First-principles data

formula; symmetry; system; functional; remark; result; measured
lonsdaleite germanium; -; ε_biax = +1.2% in the (0001) plane; DFT-PBE; without LO-TO splitting; highest Γ-point phonon frequency 271 1/cm; unstrained Ge (4-layer polytype, P63/mmc): highest zone-centre phonon 299 cm⁻¹ (powder, Raman)
sodium lanthanum titanate; P4/mmm; -; DFT-PBE; -; "isotropic shear modulus μ (Hill approximation) 92.39 GPa; Hill Young's modulus EH 236.2 GPa; elastic stiffness c11 317.1 GPa; elastic stiffness c12 87.45 GPa; elastic stiffness c13 119.8 GPa"; -
tetragonal TlInTe2; I4/mcm; -; SevenNet-l3i5 (machine-learned potential); -; average volume per atom 34.8 Å³/atom; volume 32.38 Å³/atom (diffraction)
barium scandium titanium oxide BaSc₂TiO₆; R32; -; DFT-r2SCAN; -; computed Eg (direct) 2.610 eV; -